First-principles data

With r²SCAN, we obtain for As2 O8 Sr3 [No. 166] a computed least direct gap of 5.10 eV.

With HSE, we obtain for Ga1 O8 Rb1 Sb2 Zn1 [No. 84] a computed least direct gap of 3.45 eV.

Calculations on K1 O5 Pd1 Rb1 Te1 [No. 12] with HSE yield a computed least direct gap of 3.65 eV.

Calculations on Lu3 O24 Si1 Ta1 V7 [No. 1] with HSE yield a computed least direct gap of 2.59 eV, a density of 5.92 g/cm³ and an energy above competing phases of 123 meV/atom.

With r²SCAN+U, we obtain for Bi2 Cl2 Lu2 O9 Te2 [No. 1] a computed least direct gap of 2.40 eV.

Calculations on BiIrS [P213] with HSE yield a computed least direct gap of 1.76 eV and a computed band gap with spin-orbit coupling of 1.21 eV.

Calculations on Hf3 O12 Sc4 [No. 146] with HSE yield a computed least direct gap of 6.10 eV, a density of 6.89 g/cm³ and an energy above competing phases of 16 meV/atom.

With HSE, we obtain for cubic BaF2 a computed least direct gap of 8.95 eV. As measured, it has a smallest direct gap of 11.0 eV (far-UV reflectance).